Simulation summary

WSe2, atomically thin sheet
functional: revPBE
electron affinity: 3.51 eV

roquesite (CuInS2), (110) slab, 9.9 Å slab
functional: HSE06
electron affinity: 4.22 eV
measured: CuInS2 (chalcopyrite, I-42d): electron affinity 4.04 eV

HfZrO4(010) slab in Pmmn, orthorhombic, 3.6 Å slab
functional: HSE03
electron affinity: 2.14 eV

phenacite-type Ge3N4(0001) slab, 4.7 Å slab
functional: HSE06@PBE
electron affinity: 5.68 eV

Sn2GeSiO8 in Cmm2, (100) surface, 9.6 Å film
functional: HSE06@PBE
electron affinity: 5.79 eV

In4Se3S, Cd substituting for In (site 4 of 4) in a sheet, 6.25% Cd substitution
functional: r²SCAN
remark: doubtful
electron affinity: 5.80 eV

In2Ga2AlP5(11-20) slab in R3m, rhombohedral, 8.0 Å slab
functional: PBE
electron affinity: 4.00 eV

SnGeSeTe in P21/m, monoclinic, atomically thin sheet, 1L
functional: rev-vdW-DF2
remark: doubtful
electron affinity: 3.53 eV

Al5As4Sb(100) slab in I-4m2, tetragonal, 8.2 Å slab
functional: HSE06
electron affinity: 4.03 eV

Re3Se4Cl in P-1, triclinic, atomically thin sheet, 1L
functional: PBE+D3(BJ)
electron affinity: 5.17 eV

NaLiGa2Te4(100) slab in I-4, tetragonal, 13.5 Å slab
functional: PBEsol
electron affinity: 3.83 eV

c-BN(110) slab, 7.6 Å slab
functional: vdW-DF-cx
electron affinity: 4.23 eV
measured: BN (cubic, F-43m): electron affinity -0.3 eV

ZrSnS4, atomically thin sheet
functional: LDA
electron affinity: 6.49 eV

orthorhombic-I HfO2(001) slab in Pbca, orthorhombic, 5.0 Å slab
functional: PBEsol
electron affinity: 4.11 eV
measured: HfO2 (phase not stated): electron affinity 2.5 eV

InGaS2 in R3m, rhombohedral, atomically thin sheet, 2 ML
functional: HSE06@PBE
remark: doubtful
electron affinity: 4.04 eV

HfTiO4 in C2/m, (110) surface, 7.2 Å film
functional: PBEsol
electron affinity: 3.93 eV

rock-salt KF(001) slab, 13.6 Å slab
functional: PBEsol
electron affinity: 0.75 eV

AlB3N2P2 in Cm, (010) surface, 7.6 Å film
functional: HSE06@PBE
electron affinity: 3.65 eV

BC8 C(001) slab, slab thickness 6.7 Å, H-passivated
functional: LDA
electron affinity: 1.19 eV

Al6As4SbP(010) slab in Cm, monoclinic, 18.4 Å slab
functional: PBE
electron affinity: 4.34 eV

WS2 in P63/mmc, hexagonal, atomically thin sheet, 2 ML
functional: LDA
electron affinity: 4.28 eV
measured: WS2 (R3m): electron affinity 3.62 eV (film, 1 layer, inverse photoemission with UPS)

cotunnite (PbCl2), (010) slab, 6.7 Å slab
functional: r²SCAN
electron affinity: 4.34 eV

Ga8Se7S in Cm, monoclinic, atomically thin sheet, 2 ML
functional: PBE+D3(BJ)
remark: doubtful
electron affinity: 3.93 eV

zinc-blende AlAs(110) slab in F-43m, cubic, 4.1 Å slab
functional: r2SCAN+rVV10
electron affinity: 3.68 eV
measured: AlAs (zincblende, F-43m): electron affinity 3.5 eV (298 K)